CsTe2O6 (Fd-3m): theory against experiment

Lattice constant a: calculated: DFT (r2SCAN) 10.45 Å; DFT-PBE 10.57 Å | lab: 10.321 Å (233 K, diffraction)
Volume: calculated: DFT-PBEsol 15.88 Å³/atom; r2SCAN+D4 15.73 Å³/atom; MACE-MPA-0 (machine-learned potential) 16.37 Å³/atom; DFT (r2SCAN) 15.83 Å³/atom; DFT-PBE 16.43 Å³/atom | lab: 15.27 Å³/atom (233 K, diffraction)